Simulation summary

## beta-As₂Te₃, (0001) in-plane biaxial strain of +1.5%
r2SCAN+D4 results
volume: 28.6 Å³/atom
measured: unstrained As2Te3 (C2/m): volume = 28.25 Å³/atom (diffraction)

## intermetallic VRuGa (P6₃/mmc)
rMS-RPBEl results
formation energy: -0.33 eV/atom

## molybdenum vanadium carbide Mo₂V₂C₃ (R3m), at 12 GPa
r2SCAN results
volume: 10.1 Å³/atom

## intermetallic VRuCrPt (Pmmm)
OFR2 results
remark: doubtful: it includes the strain energy of another functional's geometry
formation energy: -0.22 eV/atom

## MoInO2 (R-3m)
PET-MAD-S 1.6 (machine-learned potential) results
volume: 13.0 Å³/atom

## lutetium carbide Lu₃C₂ (P3̄m1)
r2SCAN+SOC results
calculated band gap: 0.00 eV

## niobium titanium tin sulfide NbTi₂SnS₈ (P3m1)
HSE06 results
remark: doubtful: it includes the strain energy of another functional's geometry
formation energy: -1.06 eV/atom

## WGa8 (I4/mmm)
SG4 results
density of states within about 0.2 eV of the Fermi level: 0.473 states/eV per atom

## MgSnF6 (P312)
PBEsol results
bulk modulus: 49 GPa

## iron aluminum boride Fe₂AlB₂ (Cmmm), magnetic ordering: 120° spiral
PBEsol results
remark: doubtful
energy relative to the parallel start: 47.73 meV per Fe atom

## tantalum vanadium carbide Ta₇VC₄ (Pm)
PBEsol results
density of states within about 0.4 eV of the Fermi level: 0.325 states/eV per atom

## iron manganese nickel germanide Fe₂MnNiGe₈ (Immm)
r2SCAN results
net magnetic moment: 0.25 μB/atom